{"compound": "smithsonite (ZnCO3)", "space_group": "R-3c", "system": "on the r2SCAN structure", "observed": "volume 9.39 Å³/atom (diffraction)", "method": "AFQMC", "remark": "in a supercell of 10 atoms, carried to the infinite crystal by the RPA", "volume [Å³ per atom]": 9}